| Formula | Space group | Case | Functional | Remark | Result | lab value |
|---|---|---|---|---|---|---|
| SiP2 | Pbam, no. 55 | sheet, 3-layer slab | DFT-HSE06 | - | electron affinity (EA) 3.98 eV | - |
| 2H-MoSSe | P63mc, no. 186 | - | rev-vdW-DF2 | - | lattice parameter a 3.234 angstrom; lattice parameter c 12.64 angstrom | - |
| ordered Ta0.5Nb0.5WO4 | Cmm2, no. 35 | - | PET-OMAD-S (machine-learned potential) | without LO-TO splitting | highest optical phonon frequency at Γ 799 cm^-1 | - |
| cubic Laves phase Ni2Zr | - | - | LAK | - | N(E) within ~0.4 eV of EF 0.866 states/eV per atom | - |
| θ-Al2O3 | - | (1 1 0)-oriented surface, slab thickness = 8.5 Å | DFT-PBEsol | - | surface energy per unit area 2.02 J m-2 | Al2O3 (phase not stated): mean surface energy = 0.905 J/m² (polycrystal) |
| ordered Ge0.5SiSn0.5C | Cm, no. 8 | neutral tin on the germanium site, 36-atom supercell, referenced to the pure elements | DFT-r2SCAN | - | formation energy 1.53 eV | - |
| CdInGaO4 | Imma | neutral Cd vacancy, 28-atom cell | DFT-PBE | - | total spin moment ms of the cell 2 Bohr magnetons; maximum site-projected spin moment 0.425 Bohr magnetons | - |
| ordered Cd0.5Zn0.5Se | R3m, no. 160 | (11-20)-oriented surface, slab thickness = 16.8 Å | DFT-r2SCAN | - | electron affinity (EA) 4.34 eV | - |
| ordered PbGe0.5Si1.5C3 | P31m, no. 157 | - | LAK | doubtful: it includes the strain energy of another functional's geometry | mixing enthalpy with respect to P3m1 GeSiC2 and P3m1 PbSiC2 -1.521 meV/atom | - |
| GaAl2As3 | P3m1 | (11-20) surface, 8.0 Å film | optB88-vdW | - | computed minimum direct band gap 1.499 eV | - |
| RbAsF6 | R-3 | neutral O interstitial, 24-atom cell, from the pure elements | DFT-PBEsol | - | formation energy 2.27 eV | - |
| Pb2La3Ca3 | R-3m, no. 166 | neutral calcium on the lanthanum site, periodic cell with 32 atoms | PBE+D3 | - | N(E) within ~0.4 eV of EF 0.816 states/eV per atom | - |
| ZrS2 | - | neutral sulfur-site vacancy in a sheet, 36-atom supercell at -0.75% equibiaxial in-plane strain, sulfur-rich environment | DFT-PBEsol | - | formation energy 2.83 eV | - |
| chalcopyrite CdGeAs2 | I-42d, no. 122 | (1 1 0)-oriented surface, slab thickness = 4.2 Å | DFT-r2SCAN | - | computed minimum direct band gap 1.159 eV | bulk CdGeAs2 (I-42d): band gap = 0.57 eV |
| MoSTe | Cm, no. 8 | sheet, 2-layer slab | HSE06@PBE | - | computed minimum direct band gap 1.465 eV | - |
| ordered Ta0.5Nb0.5VP2 | Cm, no. 8 | - | DFT-PBEsol | - | average bond length from Nb to its 6 closest atoms 2.488 angstrom; average bond length from V to its 6 closest atoms 2.420 angstrom | - |
| M'-TaYO4 | - | nitrogen dopant on an oxygen site (4-fold site), 12.5% N doping | mBJ | - | total spin moment ms of the cell 1 Bohr magnetons; maximum site-projected spin moment 0.538 Bohr magnetons | - |
| WGeSi | I4mm | (110) surface, 11.6 Å film | DFT-PBE | - | electron work function 4.34 eV | - |
| MgHfN2 | I-42d | - | DFT-PBE | - | lattice parameter a 4.850 angstrom; lattice parameter c 9.690 angstrom; ρ_calc 6.725 g/cm^3; avg. NN distance rNN 2.081 angstrom; minimum interatomic distance 2.062 angstrom | - |
| CuAu3 | - | (111) film, thickness of about 9 Å, with substitution of the outermost Au by Ni | DFT-PBEsol | - | avg. NN distance rNN 2.516 angstrom; separation of the outermost nuclei along the surface normal 6.480 angstrom; separation between a replacement atom and the closest atom in the rest of the thin film 2.495 angstrom | - |
| Ir2Co | C2/c, no. 15 | (0 0 1)-oriented surface, slab thickness = 8.6 Å | SevenNet-0 (machine-learned potential) | - | surface energy per unit area 2.19 J m-2 | - |
| ordered Mg0.8Zn0.2O | R-3m, no. 166 | - | DFT-PBE | - | computed largest energy gap near the Fermi level 3.230 eV; computed highest occupied to lowest unoccupied eigenvalue gap 3.230 eV | - |
| ZrN | P63/mmc | (10-10) surface, 8.3 Å film | WC | - | electron work function 2.62 eV | ZrN (Fm-3m): work function = 3.9 eV |
| Ag2S | Cmcm | (100) surface, 4.7 Å film | DFT (LDA) | doubtful: it includes the strain energy of another functional's geometry | surface energy per unit area 0.49 J m-2 | - |
| α-Li3BN2 | - | silicon dopant on a boron site, 1 of 4 replaced | DFT-r2SCAN | - | total spin moment ms of the cell 1 Bohr magnetons; maximum site-projected spin moment 0.143 Bohr magnetons | - |
| GeSb2SeTe3 | R3m, no. 160 | sheet, 1L | rev-vdW-DF2 | - | avg. NN distance rNN 2.929 angstrom; separation of the outermost nuclei along the surface normal 11.06 angstrom; lattice parameter a 4.171 angstrom | - |
| ZnHg2STe2 | Imm2, no. 44 | (0 1 0)-oriented surface, slab thickness = 4.4 Å | DFT-PBEsol | - | surface energy per unit area 0.18 J m-2 | - |
| ordered W0.5Mo0.5SSe | Pm, no. 6 | - | rev-vdW-DF2 | doubtful | CBM effective mass 0.72 m_0 | - |
| Cd2HF3 | Pn-3m, no. 224 | - | DFT-r2SCAN | doubtful: the cell and its end members may not have kept one structure | mixing enthalpy with respect to Fm-3m CdF2 and Fm-3m CdH2 -4.856 meV/atom | - |
| Ga6In6AsP2Sb9 | P1, no. 1 | - | DFT-r2SCAN | - | mixing enthalpy with respect to Cm In2Ga2AsSb3 and Cm In2Ga2PSb3 0.226 meV/atom | - |
| CoSO | P3m1, no. 156 | sheet, 1L | DFT (LDA) | - | net spin moment 0.00 μB/atom | - |
| WMo4 | C2/m | (100) surface, 19.4 Å film | DFT-PBE | - | N(E) within ~0.2 eV of EF 0.699 states/eV per atom | - |